{"formula": "open-framework Si (Si24)", "sg": "Cmcm", "case": "-3% biaxial strain in the (100) plane", "xc": "HSE06@PBE", "remark": "doubtful: the step to a band edge, which was taken from another method's bands, may not hold here", "computed bandgap energy [eV]": 0.80, "observed": "unstrained Si (Cmcm): band gap = 1.29 eV (powder, optical absorption edge)"}
{"formula": "HfZrTi2O8", "sg": "Cm", "case": "strained +3.38% in shear between [010] and [100]", "xc": "PBE0", "computed bandgap energy [eV]": 5.21}
{"formula": "GeSc2Te4", "sg": "I-4m2", "xc": "PET-OMat-S (machine-learned potential)", "formation energy [eV atom⁻¹]": -0.81}
{"formula": "SnPb3Ge4", "sg": "P3m1", "xc": "PBE", "average volume per atom [Å³ per atom]": 32.5}
{"formula": "NiAgIn3", "sg": "P3m1", "xc": "PBE", "N(E) within ~0.2 eV of E_F [states/eV per atom]": 0.285}
{"formula": "Rb2LaLuS4", "sg": "C2/m", "xc": "MACE-MPA-0 (machine-learned potential)", "remark": "without LO-TO splitting", "ω_max(Γ) [cm⁻¹]": 254}
{"formula": "Zn3Se2Te", "sg": "P63mc", "xc": "PET-OMAD-S+D3(BJ) (machine-learned potential)", "remark": "without LO-TO splitting", "ω_max(Γ) [cm⁻¹]": 245}
{"formula": "Cs2TaNbO6", "sg": "Pmm2", "case": "(001) biaxial strain, ε = -3.6%", "xc": "WC", "remark": "doubtful", "harmonic mean of the directional hole effective masses [m_0]": 1.481}
{"formula": "Sn2ZnTe3", "sg": "P-3m1", "xc": "PBE", "remark": "doubtful", "N(E) within ~0.2 eV of E_F [states/eV per atom]": 0.206}
{"formula": "MoNi", "sg": "P4/mmm", "case": "(001) biaxial strain, ε_∥ = +1.6%, ε_⊥ = 0", "xc": "r2SCAN", "remark": "without LO-TO splitting", "ω_max(Γ) [cm⁻¹]": 221}
{"formula": "rocksalt InAs", "case": "(111) biaxial strain, ε_∥ = +1.6%, ε_⊥ = 0", "xc": "GFN1-xTB (tight binding)", "E_strain [meV/atom]": 5.608, "mean in-plane stress (negative in compression) [GPa]": 2.813}
{"formula": "KEuHfNbO6", "sg": "F-43m", "xc": "PBEsol", "net spin moment [μ_B/atom]": 0.70}
{"formula": "zincblende AlAs", "case": "uniaxially strained by -1% along [111]", "xc": "WC", "computed bandgap energy [eV]": 1.31, "observed": "unstrained AlAs (zincblende, F-43m): band gap = 2.15 eV (300 K, indirect, excitonic gap, photoluminescence)"}
{"formula": "GeSn3S5Se3", "sg": "Pm", "case": "(001) biaxial strain, ε = +1.6%", "xc": "optB88-vdW", "computed minimum vertical band gap [eV]": 0.393}
{"formula": "TiZrCN", "sg": "P4/mmm", "case": "uniaxially strained by +3% along [100]", "xc": "SevenNet-0 (machine-learned potential)", "remark": "without LO-TO splitting", "ω_max(Γ) [cm⁻¹]": 521}
{"formula": "TiV2NbO8", "sg": "Cmmm", "xc": "PBEsol", "N(E) within ~0.4 eV of E_F [states/eV per atom]": 0.447, "spin polarization near E_F [%]": 84.67, "largest local spin magnetic moment μ_spin [μB]": 1.020}